Computed values

At the rev-vdW-DF2 level, Sr2Bi2ICl (P4/nmm) shows a cell volume per atom of 32.8 Å³ per atom. Experimentally, ZrTe3 (P21/m) has a volume of 28.95 Å³/atom (293 K, diffraction). According to r2SCAN+rVV10, ZrTe3 (No. 11) has a cell volume per atom of 29.7 Å³ per atom. When AgZn (Pm-3m) is measured, the volume is 15.72 Å³/atom (diffraction). According to r2SCAN, CsCl-type AgZn has a cell volume per atom of 15.5 Å³ per atom. According to PBE, Ni3GaAl3Si2 (I-4m2) has a cell volume per atom of 14.5 Å³ per atom. At the r2SCAN level, Ba2PdTl (No. 38) shows a cell volume per atom of 36.7 Å³ per atom. At the r2SCAN+rVV10 level, K2BrCl5 (No. 166) shows a cell volume per atom of 26.8 Å³ per atom. At the r2SCAN+rVV10 level, KCaIBr2 (Cmcm) shows a cell volume per atom of 34.0 Å³ per atom. At the r2SCAN+rVV10 level, WAs2Te2 (No. 156) shows a cell volume per atom of 25.9 Å³ per atom. In the lab, Zn2(TeO3)Cl2 (Pccn) shows a volume of 19.34 Å³/atom (123 K, diffraction). According to r2SCAN+D4, Zn2(TeO3)Cl2 (No. 56) has a cell volume per atom of 19.1 Å³ per atom. According to r2SCAN, Lu3Ag2AuO6 (No. 12) has a cell volume per atom of 15.6 Å³ per atom. According to r2SCAN, BaInGa3 (No. 107) has a cell volume per atom of 24.5 Å³ per atom. According to r2SCAN, PbNb2S4 (No. 166) has a cell volume per atom of 21.2 Å³ per atom.